Calculated properties

G0W0 and the Wannier-Mott model, for the lowest exciton, which may be dark or indirect predicts that Ca2Ge (dicalcium germanide) (#62) (at the r²SCAN equilibrium geometry) (remark: with the binding by the Wannier–Mott model) has a theoretical optical band gap of 0.94 eV.

RPBE gives MoPt2-type VPt2 a formation enthalpy of -0.55 eV per atom. In the lab, it shows a formation enthalpy of -111.6 kJ/mol, or -0.3856 eV/atom (direct synthesis calorimetry at 1473 K).

HSE06+D3 gives A-lanthanum sesquioxide a cell length a of 3.895 Å and a c-axis lattice parameter of 6.009 Å. In experiments on La2O3 (P-3m1), a = 3.939, c = 6.128 Å (A-type).

r2SCAN+D4 predicts that B2 TmZn has a bulk modulus of 74 GPa. Experiment gives it a bulk modulus of 70.7 GPa (300 K).

HSE06 predicts that tetragonal silver gallium disulfide has a total (electronic + ionic) dielectric constant of 8.6. When it is measured, the static permittivity is 8.41 (average over crystal directions).

vdW-DF3-opt2 gives AuCu3-type uranium trialuminide a spin magnetic moment of U of 2.03 μ_B.

rVV10 predicts that tetragonal KO2 (I4/mmm) has a net spin moment of 0.33 μB per atom.

PBE+D3 predicts that portlandite (calcium dihydroxide) (remark: the highest of several in any direction) has a zone-centre longitudinal optic mode frequency of 3710 cm⁻¹.

r2SCAN predicts that PrAlO3 (R-3c) has an isotropic shear modulus of 124 GPa, a Young's modulus of a randomly oriented polycrystal of 310 GPa, an isotropic Poisson's ratio of 0.249, a second-order elastic constant C11 of 372 GPa, a second-order elastic constant C12 of 138 GPa and a second-order elastic constant C13 of 99.8 GPa.

LDA gives BaCrO4 (barium chromate(VI)) (#62) (remark: from a calculation that gave no moduli) a second-order elastic constant C11 of 111 GPa, a second-order elastic constant C12 of 58.5 GPa, a second-order elastic constant C13 of 48.8 GPa, a second-order elastic constant C33 of 128 GPa, a second-order elastic constant C44 of 0.2 GPa and a second-order elastic constant C66 of 20.4 GPa.

BLYP predicts that LiI (Fm-3m) has a bulk modulus of 17 GPa. As measured, it has a bulk modulus of 18.8 GPa (NaCl type).

r2SCAN+D3 predicts that Pt2B (#194) has a cell length a of 2.912 Å and a c-axis lattice parameter of 10.298 Å.

HSE06+D3 gives CsCdInTe3 (#15) (remark: it relaxed far from the starting structure) a cell length a of 12.411 Å, a b lattice parameter of 12.411 Å, a c-axis lattice parameter of 24.064 Å and a crystallographic angle β of 100.36 deg.

PBEsol predicts that yttrium iron garnet (Y3Fe5O12) has a formation enthalpy of -2.21 eV per atom. As measured, Y3Fe5O12 (Ia-3d) has a formation enthalpy of -4980 kJ/mol (cubic garnet, powder, 298 K, oxide melt drop solution calorimetry).

rev-vdW-DF2 gives D03 Fe3Ga (#225) an isotropic shear modulus of 59.1 GPa, a Young's modulus of a randomly oriented polycrystal of 160 GPa, an isotropic Poisson's ratio of 0.356, a second-order elastic constant C11 of 204 GPa, a second-order elastic constant C12 of 177 GPa and a second-order elastic constant C13 of 177 GPa.

BEEF-vdW predicts that TlTaS3 (#62) has a theoretical band gap of 0.77 eV. Measurements on it find a band gap of 0.78 eV (chain structure of edge-sharing double octahedra, powder, optical measurement).

rev-vdW-DF2 gives Gd5Si3 (#193) a formation enthalpy of -0.68 eV per atom.

evGW0 gives Cs3Bi2I6Cl3 (#164) (structure relaxed with r2SCAN+rVV10) a theoretical min. direct gap of 3.72 eV. As measured, it has an optical gap of 2.07 eV.

r2SCAN0 gives CaSnO3 (Pnma) a volume of 12.1 A^3/atom. Measurements on it find a volume of 12.42 Å³/atom (diffraction).

HSE06 gives orthorhombic strontium dihydride a formation enthalpy of -0.60 eV per atom. In the lab, it shows a formation enthalpy of -177 kJ/mol (α, PbCl2 type, 298 K).

rev-vdW-DF2 predicts that C40 vanadium disilicide (#181) has a cell length a of 4.559 Å and a c-axis lattice parameter of 6.357 Å. Experimentally, VSi2 (P6422) has a = 4.562 Å (hexagonal).

r2SCAN gives Heusler Ni2HfAl (#225) a formation enthalpy of -0.65 eV per atom. Experiment gives it a formation enthalpy of -232.8 kJ/mol (high-temperature direct synthesis calorimetry).

BLYP gives cubic Laves phase yttrium dialuminide an isotropic shear modulus of 49.1 GPa, a Young's modulus of a randomly oriented polycrystal of 120 GPa, an isotropic Poisson's ratio of 0.220, a second-order elastic constant C11 of 149 GPa, a second-order elastic constant C12 of 32.6 GPa and a second-order elastic constant C13 of 32.6 GPa. Experiment gives it a C11 of 171 GPa.

r2SCAN+D4 gives orthorhombic calcium dibromide a cell length a of 6.531 Å, a b lattice parameter of 6.909 Å and a c-axis lattice parameter of 4.315 Å. Measurements on it find a = 6.584, b = 6.871, c = 4.342 Å (diffraction, on the paper's own axes).